DFT results

MgZnSb4 (space group F222) was studied in r2SCAN meta-GGA, where its ρ equals 5.42 g/cm^3, its E_hull (compound itself excluded from the hull) equals 59 meV/atom and its atomization energy per atom equals 2.36 eV atom⁻¹. (C2H6)(CH4)(HCl)2(PBrF2) (space group P1) was studied in r²SCAN+rVV10, where its shear modulus equals 2 GPa and its elastic modulus equals 6 GPa. Within HSE06 hybrid DFT, Sn(NH3)ICl (space group P-1) is found to have a computed band-gap energy of 2.54 eV. GeTe (germanium(II) telluride) (space group P63mc) was studied in HSE06 with spin-orbit coupling, where its HSE06 direct–fundamental gap difference including SOC equals 0.64 eV and its E_g(HSE06) − E_g(HSE06+SOC) equals 0.17 eV. Within r2SCAN meta-GGA, intermetallic DyMg2Rh3 (space group I4/mmm) is found to have a heat of formation of -0.66 eV atom⁻¹. Ag2Zn2GeSiTe6 (space group P21) was studied in MPB, on r²SCAN with the gap of HSE06, where its min. pitch of two adjacent waveguides operating at 1550 nm equals 1216 nm. HgNO2 (space group P21/c) was studied in r²SCAN+D4, where its ρ equals 6.15 g/cm^3 and its E_hull (compound itself excluded from the hull) equals 145 meV/atom. CsRu(CN)3 (space group I-43m) was studied in r²SCAN+rVV10, where its atomic volume equals 17.5 Å³/atom. Within HSE06 hybrid DFT, Bi2TeSe2 (space group P-3m1) is found to have a computed direct band gap of 1.50 eV. In the lab, Bi2TeSe2 (alloy, R-3m) shows a band gap of 0.25 eV (ARPES at 10-80 K). Sb2OSeS (space group C2/m) was studied in HSE06+D3, where its optical permittivity ε_opt equals 9.89, its lowest optical phonon frequency at Γ equals 28 1/cm, its highest phonon frequency at Γ with the non-analytical term correction equals 640 1/cm and its in-plane birefringence Δn equals 0.483. Within r2SCAN meta-GGA, SiP (silicon monophosphide) (space group P2/m) is found to have an atomic volume of 20.6 Å³/atom. As measured, SiP (Cmc21) has a volume of 20.64 Å³/atom (293 K, diffraction). La2Sc3O7 (space group C2/m) was studied in r2SCAN meta-GGA, where its incompressibility equals 169 GPa. gallium tin germanide (GaSn2Ge2) (space group I-4) was studied in G₀W₀@r²SCAN, where its G0W0 electron lifetime at 2 eV equals 12.6 fs, its single-shot GW inelastic MFP of excited electrons at 2 eV equals 14.9 nm, its single-shot GW inelastic MFP of excited electrons at 5 eV equals 2.7 nm, its inelastic lifetime τ of 2 eV holes in the G0W0 approximation equals 7.6 fs and its G0W0 hole inelastic mean free path at 2 eV equals 7.3 nm. Within vdW-DF-cx, sodium calcium lanthanum nitride (Na5Ca2LaN2) (space group Cm) is found to have a heat of formation of -0.55 eV atom⁻¹. Within time-dependent r²SCAN, intermetallic ReRuOs2 (space group P-6m2) is found to have an energy loss at the strongest EEL peak by time-dependent density functional theory of 30.5 eV. calcium rhenium carbide (Ca2ReC2) (space group Pnma) was studied in DFT (PBEsol), where its ρ equals 5.54 g/cm^3 and its DOS at E_F equals 0.25 per eV per atom.